Task: estimate the r²SCAN result for CaCu4In (F-43m) (at 6 GPa).
Answer: DOS within ~0.2 eV of E$_{F}$ 0.421 states/eV per atom

Task: estimate the GGA-PBEsol result for Hf3ZrO8 (P-1).
Answer: direction-averaged hole mass m$_{h}$ (harmonic mean) 1.029 m₀ and energy relative to the ordered Pm structure -0.135 meV atom⁻¹

Task: estimate the GGA-PBEsol result for PdS (P6$_{3}$/mmc) (-1% biaxial strain in the (0001) plane).
Answer: ε$_{⊥}$ (normal to the (0001) plane) 1.159 %

Q: What does PBEsol+D3(BJ) give for Ba$_{2}$SiO$_{4}$ (P2$_{1}$/m) (-3.6% biaxial strain in the (100) plane, other dimensions held) (remark: doubtful)?
A: The m$_{e}$* is 0.47 m₀.

Task: estimate the r²SCAN result for Lu$_{4}$NO$_{3}$ (Pm-3m).
Answer: ΔH$_{f}$ -2.71 eV atom⁻¹

Q: What does PET-OMat-S (machine-learned potential) give for Ag2CdSnSe2Te2 (C2)?
A: The bulk modulus K is 39 GPa.

Q: What does DFT-LDA give for CaZrO3 (P4/mbm)?
A: The m$_{e}$* is 0.53 m₀.

Q: What does GGA-PBEsol give for Ni$_{7}$W (Fm-3m) (+2.4% uniaxial strain along [111], other dimensions held)?
A: The DOS within ~0.2 eV of E$_{F}$ is 1.136 states/eV per atom, the spin polarization P close to the Fermi level is -21.08 %, the elastic strain energy is 8.214 meV atom⁻¹ and the uniaxial tensile stress (negative in compression) is 9.646 GPa.

Task: estimate the r²SCAN result for HgCdSSe (I-4m2).
Answer: ΔH$_{f}$ -0.49 eV atom⁻¹

Task: estimate the HSEsol result for half-Heusler YNiBi (F-43m) (-1% biaxial strain in the (001) plane).
Answer: calculated minimum direct band gap 1.256 eV

Q: What does DD-r2SCANH give for 2H-MoTe2 (P63/mmc)?
A: The calculated minimum direct band gap is 1.310 eV.
In experiments on it, the smallest direct gap is 1.06 eV (roughly, as the A exciton's energy, at an unstated temperature, by spectroscopic ellipsometry, on exfoliated multilayer flakes).

Q: What does r²SCAN give for monoclinic ScOF (-1% biaxial strain in the (001) plane)?
A: The first-shell F bond distance (max.) is 2.285 Å and the ε$_{⊥}$ (normal to the (001) plane) is 0.707 %.

Q: What does SCAN+rVV10 give for In$_{2}$PbO$_{4}$ (R-3m) (remark: doubtful: it includes the strain energy of another functional's geometry)?
A: The ΔH$_{f}$ is -1.50 eV atom⁻¹.

Task: estimate the GGA-PBEsol result for Ru$_{4}$LaCaGe$_{4}$ (P4/mmm) (on the lattice of CaLaCo4Ge4).
Answer: DOS within ~0.2 eV of E$_{F}$ 0.684 states/eV per atom

Q: What does r²SCAN give for CuMo$_{3}$V$_{4}$ (P4/mmm)?
A: The DOS within ~0.2 eV of E$_{F}$ is 0.982 states/eV per atom.

Q: What does r²SCAN give for Al5N2As2Sb (Cm)?
A: The volume per atom is 17.5 Å^3/atom.

Task: estimate the LDA (VWN) result for CeRbS$_{2}$ (R-3m) (+6.75% shear strain between [11-20] and [0001]).
Answer: max. atomic spin moment m$_{s}$ 0.916 μ_B

Q: What does GGA-PBEsol give for GaScY$_{6}$N$_{8}$ (P2/m) (remark: doubtful: the gap is so narrow that the bands may be inverted)?
A: The m$_{e}$* is 0.17 m₀.

Q: What does Stillinger-Weber (force field) give for Hg$_{2}$ZnS$_{3}$ (Cc) (remark: without LO-TO splitting)?
A: The top zone-centre optical mode is 434 1/cm.

Task: estimate the GGA-PBEsol result for BiKSeTe (R3m).
Answer: volume per atom 32.7 Å^3/atom

Task: estimate the mBJ result for SiO$_{2}$ (Ama2) (at 16 GPa).
Answer: direction-averaged hole mass m$_{h}$ (harmonic mean) 4.059 m₀

Task: estimate the vdW-DF2 result for Mo2SSe3 (Cm) (at 0.5 GPa).
Answer: calculated E$_{gap}$ 0.00 eV

Q: What does r²SCAN give for NiSr$_{2}$TeO$_{6}$ (Immm) (spins parallel)?
A: The max. atomic spin moment m$_{s}$ is 1.703 μ_B.

Q: What does HSE06@PBE give for AlY$_{3}$O$_{6}$ (R3) (at 6 GPa)?
A: The calculated minimum direct band gap is 6.518 eV.

Q: What does HSE give for rhombohedral BiFeO3 (R3c) (+3.6% shear strain between [1-100] and [11-20])?
A: The m$_{e}$* is 2.07 m₀.

Task: estimate the r²SCAN result for NiSi2 (Fm-3m) (-0.75% biaxial strain in the (001) plane) (remark: without LO-TO splitting).
Answer: top zone-centre optical mode 341 1/cm

Task: estimate the GGA-PBEsol result for TiSn3O8 (Immm).
Answer: calculated minimum direct band gap 1.847 eV

Task: estimate the GGA-PBEsol result for intermetallic NdNiAl2 (#63) (uniaxial strain ∥ [001]: +2%).
Answer: magnetic moment 0.92 μB per atom

Task: estimate the SevenNet-0 (machine-learned potential) result for Mn$_{3}$Ba$_{2}$O$_{5}$ (Immm).
Answer: min. optical phonon freq. at Γ (imag. as negative) 52.42 1/cm

Q: What does HSE give for MoW$_{3}$O$_{12}$ (I4mm) (+1% biaxial strain in the (110) plane)?
A: The calculated minimum direct band gap is 1.466 eV, the elastic strain energy is 1.602 meV atom⁻¹ and the direction-averaged in-plane stress σ$_{ip}$ (positive for tension) is 2.095 GPa.

Q: What does DFT-LDA give for TiSe2 (R-3m)?
A: The volume per atom is 20.7 Å^3/atom.
Measurements on TiSe2 (P-3m1) find a volume of 21.80 Å³/atom (diffraction).

Task: estimate the r²SCAN result for Cd7S2Se2Te3 (C2/m).
Answer: crystal density 6.735 g/cm³, avg. NN distance r$_{NN}$ 2.799 Å, lattice constant a 18.00 Å, unit cell dimension b 4.055 Å, c lattice constant 10.15 Å and conventional-cell β 112.1 °